First-principles data

Task: estimate the MACE-MPA-0 (machine-learned potential) result for Fe3RhCo2 (Pmma) (+1.6% uniaxial strain along [001], other dimensions held).
Answer: strain energy Es 2.703 meV/atom and axial stress under uniaxial loading (tensile positive) 4.288 GPa

Q: What does DFT (PBE) give for Ba2RuSnO6 (P4/mmm) (on the lattice of Sr2RuSnO6)?
A: The average nearest-neighbor distance is 2.171 Å and the ⟨dNN⟩ (Ba site, 12-fold coordination) is 2.856 Å.

Q: What does DFT (PBEsol) give for MoW3O12 (No. 99) (+1% equibiaxial strain in (001)) (remark: doubtful)?
A: The strain energy Es is 3.718 meV/atom.

Q: What does DFT (r2SCAN) give for GeSi3 (C2/m) (at 2 GPa)?
A: The frequency of the lowest Γ-point optical mode (negative values denote imaginary frequencies) is 98.02 cm-1.

Q: What does DFT (LDA) give for ReMoO6 (P4/mnc)?
A: The heat of formation is -2.11 eV atom⁻¹.

Task: estimate the DFT (PBEsol) result for SiSn (Cm) (+1.5% biaxial strain in the (001) plane).
Answer: average volume per atom 27.1 Å³ per atom

Task: estimate the DFT (PBEsol) result for CoMnTl2Br6 (No. 164) (+2.25% equibiaxial strain in (0001)).
Answer: density of states N(E) averaged over approximately EF ± 0.2 eV 0.728 states/eV per atom, degree of spin polarisation around EF -70.90 % and maximum spin magnetic moment on a single atom 4.332 Bohr magnetons

Task: estimate the DFT (PBEsol) result for Nb3TaN4 (No. 44) (-1.2% equibiaxial strain in (001)).
Answer: longest Nb bond length in the first coordination shell 2.199 Å and perpendicular strain ε⊥ along the (001) normal 0.765 %

Task: estimate the PBE+D3(BJ) result for KRbO8Br2 (No. 160).
Answer: calculated E_gap 2.82 eV

Task: estimate the DFT (PBEsol) result for WCa2TeO8 (No. 82) (-1% equibiaxial strain in (100)).
Answer: calculated lowest direct band-gap energy E_dir 2.765 eV

Task: estimate the DFT (PBE) result for Fe2Li4SiGe (No. 164).
Answer: net magnetization 0.00 Bohr magnetons per atom

Q: What does DFT (PBE) give for Sn2Cs2Cl3Br3 (No. 47)?
A: The average electron effective mass is 0.13 mₑ.

Q: What does DFT (PBE) give for Zn8S5Se3 (No. 156)?
A: The average electron effective mass is 0.14 mₑ.

Task: estimate the DFT (PBEsol) result for RuTiO4 (No. 14) (+3% equibiaxial strain in (010)).
Answer: net magnetization 0.07 Bohr magnetons per atom

Task: estimate the rev-vdW-DF2+U result for AlInCu2O4 (No. 164).
Answer: average volume per atom 12.0 Å³ per atom

Task: estimate the PET-MAD-S 1.6 (machine-learned potential) result for Mo3NbC2N2 (No. 6) (-1.6% equibiaxial strain in (010)).
Answer: strain energy Es 11.14 meV/atom and average in-plane stress (σxx + σyy)/2 (tensile > 0) -10.58 GPa

Q: What does GW (G₀W₀@PBEsol) give for α-gallium nitride (+1% equibiaxial strain in (0001))?
A: The calculated E_gap is 3.00 eV.
When unstrained GaN (P63mc) is measured, the band gap is 3.34 eV.

Task: estimate the DFT (r2SCAN) result for Sn9Si7 (No. 8).
Answer: cell parameter a 8.601 Å, cell parameter along the b axis 8.581 Å, c-axis length 12.15 Å, D_calc 4.685 g/cm³, average nearest-neighbor distance 2.572 Å and cell angle beta (conventional cell) 90.19 °

Q: What does DFT (PBEsol) give for Ti2LaKO6 (No. 121) (+2% uniaxial deformation along [001])?
A: The cell parameter a is 5.434 Å, the c-axis length is 8.008 Å, the D_calc is 5.192 g/cm³, the average nearest-neighbor distance is 2.085 Å, the minimum first-shell coordination distance d_min of O is 1.948 Å and the longest O bond length in the first coordination shell is 2.002 Å.

Task: estimate the DFT (PBEsol) result for Ir3PtSi4 (No. 99) (cell parameters taken from PtNi3Si4).
Answer: density of states N(E) averaged over approximately EF ± 0.2 eV 0.540 states/eV per atom

Task: estimate the DFT (r2SCAN) result for Cu2Ni (No. 225).
Answer: average volume per atom 13.2 Å³ per atom

Q: What does DFT (PBEsol) give for CuFe (R-3m)?
A: The calculated E_gap is 0.00 eV.

Task: estimate the DFT (PBE) result for Mg2AsBr (No. 166).
Answer: average electron effective mass 0.28 mₑ

Q: What does AM05 give for C15 V2Zr (No. 227) (-2.4% equibiaxial strain in (001))?
A: The average volume per atom is 15.9 Å³ per atom.
When unstrained V2Zr (Fd-3m) is measured, the volume is 17.01 Å³/atom (diffraction).

Task: estimate the optB88-vdW result for InScO3 (No. 8) (remark: doubtful).
Answer: reciprocal of the direction-averaged inverse hole effective mass 2.620 mₑ

Task: estimate the PBE+U result for GdKAsP (No. 19).
Answer: net magnetization 0.00 Bohr magnetons per atom

Task: estimate the MACE-MPA-0 (machine-learned potential) result for SnC2O6 (No. 5).
Answer: Hill-averaged shear modulus GH 26.25 GPa, Hill-averaged Young's modulus 71.25 GPa, Poisson's ratio (Voigt–Reuss–Hill average) 0.357, polycrystalline longitudinal sound velocity 5.346 km/s, polycrystalline shear wave velocity 2.521 km/s and Debye temperature derived from elastic moduli 383.8 K

Q: What does DFT (LDA) give for MgCd2BeSe4 (No. 25)?
A: The calculated lowest direct band-gap energy E_dir is 1.263 eV.

Task: estimate the PBE0 result for InBNP (No. 156) (under 8 GPa).
Answer: calculated E_gap 1.53 eV

Q: What does DFT (PBE) give for scandium tantalate (No. 15)?
A: The Hill-averaged shear modulus GH is 57.28 GPa, the Hill-averaged Young's modulus is 152.4 GPa, the Poisson's ratio (Voigt–Reuss–Hill average) is 0.331, the polycrystalline longitudinal sound velocity is 5.649 km/s and the polycrystalline shear wave velocity is 2.842 km/s.

Q: What does DFT (PBE) give for antifluorite diiridium phosphide?
A: The average volume per atom is 14.5 Å³ per atom.
When it is measured, the volume is 14.19 Å³/atom (diffraction).

Q: What does rVV10 give for GeSnO2 (No. 36)?
A: The average volume per atom is 17.1 Å³ per atom.